Compound & Space group & Case & Method & Remark & Result & expt. \\
\hline
AgBa$_2$Sb & Fm$\bar{3}$m & biaxially strained by -0.5% in the (110) plane & HSE06@PBE & - & computed electronic band gap 0.5 eV & - \\
Au$_2$Cl$_6$CsLi & I$\bar{4}$m2 & pressure: 1.5 GPa & SevenNet-0 (machine-learned potential) & - & V/N 28 Å3/atom & - \\
HgLuV & Fmm2 & biaxially strained by -3% in the (010) plane & DFT-PBEsol & - & largest atomic spin magnetic moment 2.450 μB; direction-averaged in-plane stress σ$_{ip}$ (positive for tension) -7.076 GPa & - \\
Ge$_3$Pb & Cmcm & - & PET-OMat-S (machine-learned potential) & - & ΔH$_f$ 0.2 eV atom⁻¹ & - \\
CuPt-ordered InGaSb2 & R3m & +0.75% biaxial strain in the (0001) plane & PET-OMat-S (machine-learned potential) & - & ΔE vs. the undeformed cell 0.989 meV per atom; direction-averaged in-plane stress σ$_{ip}$ (positive for tension) 0.625 GPa & - \\
Cu4Al3GaO8 & P-3m1 & - & BLYP+U & doubtful & m$_h$* (harmonic average over directions) 3.238 m₀ & - \\
thallium monoiodide (TlI) & - & two-dimensional crystal, biaxial in-plane strain ε = +6% & r²SCAN+rVV10 & - & IP 5.9 eV & - \\
InTe & C2/m & - & DFT (LDA) & doubtful: the gap is so narrow that the bands may be crossed or inverted & computed minimum vertical band gap 0.203 eV & InTe (I4/mcm): band gap 0.22 eV (polycrystal, optical absorption) \\
ordered W$_{0.75}$Mo$_{0.25}$Te$_2$ & Pm & - & PBE+D3(BJ) & - & ΔH$_f$ -0.1 eV atom⁻¹ & - \\
ordered AlSb$_{0.5}$As$_{0.5}$ & P$\bar{4}$m2 & - & PBE+D3(BJ) & - & shear sound speed (polycrystalline) 2.959 km s⁻¹; Debye characteristic temperature from elastic data 330.8 K & - \\
In & I41/amd & - & DFT-PBEsol & without LO-TO splitting & top zone-centre optical mode 119 cm⁻¹ & - \\
K$_2$NbS$_6$Ta & Fm$\bar{3}$m & - & revTPSS & doubtful: it includes the strain energy of another functional's geometry & ΔH$_f$ -1.0 eV atom⁻¹ & - \\
CoFe$_2$Pd$_5$ & P4/mmm & biaxially strained by -1.5% in the (100) plane & DFT-PBEsol & - & computed electronic band gap 0.0 eV & - \\
CoFe$_2$Ni$_2$Pt$_3$ & Pmm2 & [001], [010] shear strain component = +2.25% & DFT-PBE & - & DOS near E$_F$ (about ±0.2 eV) 0.663 states/eV per atom; spin polarization ratio near the Fermi energy -49.51 %; largest atomic spin magnetic moment 3.058 μB; ΔE vs. the undeformed cell 2.347 meV per atom; shearing stress (τ) 2.548 GPa & - \\
Ba$_2$O$_6$SnZr & Fm$\bar{3}$m & [001], [110] shear strain component = +2.4% & rigid-ion Morse (force field) & - & ΔE vs. the undeformed cell 2.329 meV per atom; shearing stress (τ) 2.160 GPa & - \\
GeW & Pmma & - & DFT-PBE & - & ΔH$_f$ 0.5 eV atom⁻¹ & - \\
NbO$_5$Ta & Pmm2 & biaxially strained by -1% in the (001) plane & DFT-PBE & - & computed electronic band gap 1.7 eV & - \\
lanthanum gadolinium oxide (LaGdO$_3$) & P3m1 & - & DFT-HSE06 & - & computed electronic band gap 5.6 eV & - \\
wurtzite indium monoantimonide & P6$_3$mc & biaxially strained by -1.5% in the (0001) plane, cell otherwise fixed & DFT (LDA) & - & computed electronic band gap 0.0 eV & unstrained InSb (zincblende, F-43m): band gap 0.17 eV (300 K) \\
AuBi & P3m1 & - & DFT-PBE & - & DOS near E$_F$ (about ±0.4 eV) 0.471 states/eV per atom & - \\
MgZnO2 & R-3m & - & DFT-PBE & - & computed electronic band gap 2.7 eV & Mg0.5Zn0.5O (alloy): band gap 4.5 eV (film, metastable solid solution) \\
CuNiV & Imm2 & uniaxial strain ε = -1.5% along [001] & DFT (LDA) & - & computed electronic band gap 0.0 eV & - \\
Pb2HfTiO6 & Amm2 & - & DFT-PBE & - & V/N 14 Å3/atom & - \\
AlBiInP & Pm & - & PET-OMAD-S+D3(BJ) (machine-learned potential) & - & V/N 27 Å3/atom & - \\
Ag2CoSnS4 & Fmm2 & - & DFT-PBEsol & - & ΔH$_f$ -0.2 eV atom⁻¹ & - \\
AsGaIn$_4$Sb$_4$ & Cm & - & MACE-MPA-0 (machine-learned potential) & without LO-TO splitting & top zone-centre optical mode 216 cm⁻¹ & - \\
sodium tetrathioarsenate (Na$_3$AsS$_4$) & P$\bar{4}$3m & - & DFT-PBEsol & - & V/N 40 Å3/atom & - \\
IPZr & P3m1 & - & vdW-DF2 & - & compression modulus 26 GPa & - \\
zinc-blende SiGe & F-43m & - & DFT-PBE & - & V/N 22 Å3/atom & - \\
BInN$_2$ & P$\bar{6}$m2 & - & rev-vdW-DF2 & - & ΔH$_f$ 1.1 eV atom⁻¹ & - \\
Co$_6$MnO$_8$ & Fm$\bar{3}$m & - & DFT-PBE & not the ground state & computed electronic band gap 0.0 eV & - \\
ordered Cd$_{0.5}$Zn$_{0.5}$O & P$\bar{4}$m2 & [110], [001] shear strain component = +1.5% & DFT (LDA) & - & lowest zone-center optical phonon frequency (negative if imaginary) 94.71 cm⁻¹ & - \\